Computed values

Calculations on ZrSn2S6 (P-31m, no. 162) with r²SCAN+rVV10 yield a magnetic moment of 0.00 μB per atom.
Calculations on the (112) face of BeGa2SiN4 (I-4, no. 82) with DFT (r2SCAN) (remark: may be polar) yield a γ_surf of 2.67 J/m2.
Calculations on aluminum fluoride (Pmmn, no. 59) with DFT (r2SCAN) yield a cell volume per atom of 13.4 Å^3/atom. When AlF3 (R-3c) is measured, the volume is 10.90 Å³/atom (diffraction).
With DFT (r2SCAN), we obtain for the (001) surface of ReGaAl (I4mm) a γ_surf of 1.20 J/m2.